DFT results

At the DFT-LDA level, NbRu2Al [P4/mmm] (-1.5% biaxial strain in the (100) plane) shows a calculated bandgap of 0.00 eV.
At the mBEEF level, TiZr₂HfN₄ [C2] shows a DOS near E_F (about ±0.4 eV) of 0.356 states/eV per atom.
According to r²SCAN+D3(BJ), ReSTe [P63mc] has a formation enthalpy of -0.08 eV per atom.
At the r²SCAN+D3(BJ) level, AuCN [R3m] (remark: doubtful: two programs disagree under rev-vdW-DF2) shows an atomic volume of 18.0 Å^3/atom.
At the rMS-RPBEl level, NbAu2 [P6/mmm] shows an atomic volume of 16.9 Å^3/atom. When NbAu2 (P6/mmm) is measured, the volume is 16.69 Å³/atom (diffraction).
According to GFN1-xTB (tight binding), W₃TaSe₈ [Pmm2] has a DOS near E_F (about ±0.4 eV) of 0.436 states/eV per atom.
According to HSE06+D3(BJ), TaHfS₃Se [Cm] has a DOS near E_F (about ±0.2 eV) of 0.249 states/eV per atom.
At the r²SCAN level, InAlO3 [R3c] (-1% biaxial strain in the (0001) plane) shows a hole effective mass (harmonic mean over directions) of 2.349 m0, a strain energy of 3.223 meV/atom and an average in-plane stress (tensile positive) of -5.141 GPa.
According to DFT-LDA, V₂C [I4/mcm] has a calculated bandgap of 0.00 eV. When VC0.5 (alloy, orthorhombic, Pbcn) is measured, the band gap is 0 eV (a metal, no gap).
At the BEEF-vdW level, Al₂WTi₂ [C2/m] shows an atomic volume of 16.1 Å^3/atom.
At the SevenNet-l3i5 (machine-learned potential) level, WTi₂ZrC₄ [C2/m] shows a B_0 of 256 GPa.
At the HSE level, Cs4Rb2SbP [P-6m2] shows a conduction-band effective mass of 0.19 m0.
According to r²SCAN, Al₂Au₂Sr [P4/nmm] has a formation enthalpy of -0.70 eV per atom.
According to rev-vdW-DF2, ZrSn₂Se₅Te [P3m1] (on the lattice of Sn2TiSe5Te) has a DOS near E_F (about ±0.2 eV) of 0.233 states/eV per atom.
According to N12, Ru₂SrO₆ [P6₃/mcm] has a B_0 of 101 GPa.
According to GGA-PBEsol, Cu₃Ni₂Co₂ [Imm2] (at 16 GPa) has a calculated bandgap of 0.00 eV.